Computed values

With SevenNet-l3i5 (machine-learned potential), we obtain for CeZrSbO6 [P312] a K0 of 111 GPa.
Calculations on sinoite (Si2N2O) with PBEsol0 yield a calculated E_gap of 7.25 eV.
Calculations on ordered MgGe0.5Sn1.5O3 [#8] with PBEsol+D3 (remark: doubtful: it includes the strain energy of another functional's geometry) yield a ΔEf of -1.61 eV atom⁻¹.
With evGW0@r2SCAN, we obtain for Ba4YSbS8 [#65] a calculated E_gap of 1.99 eV.
With r2SCAN+D3(BJ), we obtain for Mo3SSe5 [#8] ((001)-plane biaxial strain: +1.5%, cell clamped out of plane) (remark: doubtful) an effective mass of electrons of 0.73 m_e.
With PBEsol, we obtain for Sr2Zn4GeSi3 [P-4m2] (+2% biaxial strain in the (001) plane) a density of states within about 0.2 eV of the Fermi energy of 0.244 states/eV per atom, an E_strain of 6.075 meV/atom and an average of the two in-plane principal stresses (tension taken as positive) of 2.404 GPa.
Calculations on CoNiAl2 [#123] with HSE12 yield a calculated E_gap of 0.00 eV.
Calculations on In2Al5P5As2 [#160] with PBEsol yield a V/N of 22.5 Å^3/atom.
With PET-OMat-S (machine-learned potential), we obtain for TiMoMgC [P63mc] a ΔEf of -0.28 eV atom⁻¹.
Measurements on LaTaO4 (Cmc21) find a volume of 13.70 Å³/atom (diffraction). Calculations on LaTaO4 [#88] with PET-OMat-S (machine-learned potential) yield a V/N of 14.4 Å^3/atom.
Calculations on PdAu5Cu4 [#65] with r2SCAN+rVV10 yield a V/N of 14.6 Å^3/atom.
Experimentally, Ti3Cu4 (I4/mmm) has a formation enthalpy of -68 kJ/mol (calorimetry). With r2SCAN, we obtain for Ti3Cu4 [#139] a ΔEf of -0.14 eV atom⁻¹.
Calculations on Te3As4 [#166] (-2.4% equibiaxial strain in (0001)) with r2SCAN+D3(BJ) yield a cell length a of 3.891 Å, a c-axis lattice parameter of 40.62 Å, a density of 6.385 g/cm3, an avg. NN distance rNN of 2.747 Å, a shortest As–neighbor distance in the first coordination shell of 2.574 Å and a d_max from As to its first coordination shell of 2.944 Å.
With r2SCAN, we obtain for Ba2La2O5 [#14] (-0.75% equibiaxial strain in (001)) a cell length a of 7.235 Å, a b-axis length of 7.102 Å, a c-axis lattice parameter of 7.098 Å, a density of 6.494 g/cm3, an avg. NN distance rNN of 2.416 Å and a shortest La–neighbor distance in the first coordination shell of 2.260 Å.
With MACE-MPA-0 (machine-learned potential), we obtain for MoW8 [#139] a single-crystal elastic constant C44 of 137.8 GPa, a ν_VRH of 0.319, a vL (polycrystal) of 5.555 km s⁻¹, an aggregate shear-wave velocity VS of 2.864 km s⁻¹ and a Debye temperature from elastic constants of 379.1 K.
With r2SCAN+D4, we obtain for C4H6N4O3S2 [#2] (-1% equibiaxial strain in (100)) (remark: doubtful) an effective mass of electrons of 3.28 m_e.
With HSE06+D3, we obtain for ordered Ga0.5Al0.5Se0.875S0.125 [#156] (under 1.5 GPa) a volume strain εV of -5.543 %.
Calculations on PtCu3Al6 [#156] (+2.4% equibiaxial strain in (0001)) with r2SCAN yield a V/N of 15.5 Å^3/atom.
With PBEsol, we obtain for vacancy-ordered double perovskite Cs2TeBr6 [#225] (uniaxial ε_[001] = +1.5%, ε⊥ = 0) an E_strain of 0.309 meV/atom and a σ_uniaxial (tensile > 0) of 0.250 GPa.
Calculations on CuInSe2 [#166] with HSE06 yield a density of states within about 0.2 eV of the Fermi energy of 0.248 states/eV per atom and a mean Fermi velocity ⟨vF⟩ of 3.830 10⁵ m/s.
With PBEsol, we obtain for VCrMnGe [F-43m] (remark: doubtful) a V/N of 11.9 Å^3/atom.
With PBEsol, we obtain for VNb5Sn2 [#115] (remark: doubtful: the cells may differ in a second way, such as a distortion that only some of them made, so their differences needn't come from the stated change) a density of states within about 0.2 eV of the Fermi energy of 1.478 states/eV per atom.
With PET-OMat-S (machine-learned potential), we obtain for Fe4MnRuPt4Ni2 [P4mm] a V/N of 13.4 Å^3/atom.
Calculations on BaSrBi4O12 [C2/m] (-0.8% biaxial strain in the (001) plane) with optPBE-vdW (remark: doubtful) yield a harmonic mean of the directional hole effective masses of 4.118 m_e.